DFT results

| formula | space group | system | lab value | theory | remark | result |
|---|---|---|---|---|---|---|
| TiTa3NbC5 | Imm2 | - | - | WC | - | DOS near EF (about ±0.2 eV) 0.311 states/eV per atom |
| δ-Ni5Ga3 | - | - | - | revTPSS | - | DOS near EF (about ±0.2 eV) 0.497 states/eV per atom |
| CoCuSn2 | P-3m1 | - | - | PBEsol | - | DOS near EF (about ±0.2 eV) 0.623 states/eV per atom; average vF 5.539 10⁵ m/s |
| cubic double perovskite CoPb2TeO6 | - | - | CoPb2TeO6 (P21/c): ordered moment 2.43 μB (for Co, at 5 K, by neutron diffraction, on a powder) | WC | not the ground state | DOS near EF (about ±0.2 eV) 0.650 states/eV per atom; spin polarisation in the vicinity of the Fermi level -99.53 %; largest local spin magnetic moment μ_spin 2.541 μB |
| Cd2SnSe2Te | P3m1 | - | - | r²SCAN | - | DOS near EF (about ±0.2 eV) 0.102 states/eV per atom |
| rock-salt hafnium carbide | Fm-3m | -1% biaxial strain in the (110) plane | - | PBEsol | - | DOS near EF (about ±0.2 eV) 0.144 states/eV per atom; mean in-plane stress σ∥ (positive = tensile) -5.822 GPa |
| rock-salt lanthanum phosphide | Fm-3m | +1.2% shear strain between [110] and [001] | - | PBEsol | doubtful | DOS near EF (about ±0.2 eV) 0.117 states/eV per atom |
| CoNi2TiAl4 | Pmmm | - | - | PBE | - | DOS near EF (about ±0.2 eV) 0.694 states/eV per atom |
| Ge2Si | Fm-3m | - | - | LDA | - | DOS near EF (about ±0.2 eV) 0.532 states/eV per atom; average vF 10.94 10⁵ m/s |
| body-centered cubic niobium | - | at 15 GPa | - | r²SCAN | - | DOS near EF (about ±0.2 eV) 1.345 states/eV per atom; average vF 6.287 10⁵ m/s |
| SrTaNb2C6 | Cm | -3.6% biaxial strain in the (010) plane | - | PBE | - | DOS near EF (about ±0.2 eV) 0.419 states/eV per atom; E_strain 24.05 meV atom⁻¹; mean in-plane stress σ∥ (positive = tensile) -8.534 GPa |
| LiPd3 | Pm-3m | on the lattice of LiAu3 | - | WC | - | DOS near EF (about ±0.2 eV) 1.043 states/eV per atom; average vF 2.998 10⁵ m/s |